Formula	Space group	Theory	Formation energy [eV per atom]	experimental value
ZrPH	F-43m, No. 216	r²SCAN	-0.51	-
KSi$_{2}$P$_{3}$	C2/c, No. 15	r²SCAN+rVV10	-0.44	-
BaBi2	Fd-3m	r²SCAN	-0.67	-
NaCu2S2	P4mm	r²SCAN	-0.59	-
Rb$_{2}$ZrS$_{3}$	Cmcm, No. 63	r²SCAN+rVV10	-1.74	-
ZnGa$_{2}$	P4/mmm, No. 123	GGA-PBE	0.04	-
Li$_{9}$Hg	P4/mmm, No. 123	r²SCAN	-0.09	-
lithium orthotitanate	Cmcm, No. 63	r²SCAN	-2.58	-
CsCl-type potassium bromide	-	r²SCAN	-1.94	KBr (Fm-3m): formation enthalpy -393.9 kJ/mol (compiled standard enthalpy)
AlWO3F3	R3	r²SCAN	-3.03	-
sodium cobalt oxide	P6$_{3}$/mmc, No. 194	r²SCAN+U	-1.53	-
ZrHg$_{6}$Zn	Fm-3m, No. 225	r²SCAN	0.04	-
Sc2GeSi2	Pmmn	r²SCAN	-0.66	-
Sr3CaPt2	P-4m2	r²SCAN+rVV10	-0.68	-
potassium hexabromopalladate	Fm-3m, No. 225	r²SCAN+rVV10	-1.11	-
Zr2Zn	I4/mmm	r²SCAN	-0.20	-
NaCaTa$_{2}$N$_{4}$	R-3m, No. 166	r²SCAN+rVV10	-1.32	-
KBaCoH$_{6}$	F-43m, No. 216	r²SCAN	-0.47	-
CdZrTeO$_{6}$	P312, No. 149	r²SCAN	-1.98	-
LaCoSi	P4/nmm	r²SCAN	-0.64	-
TcSiP	Cmc21	r²SCAN	-0.52	-
Li$_{2}$Ca(SO$_{4}$)$_{2}$	C2/c, No. 15	r²SCAN	-2.17	-
CsCd$_{4}$As$_{3}$	P4/mmm, No. 123	r²SCAN	-0.36	-
LaCeSi4	P6/mmm	GGA-PBE	-0.64	-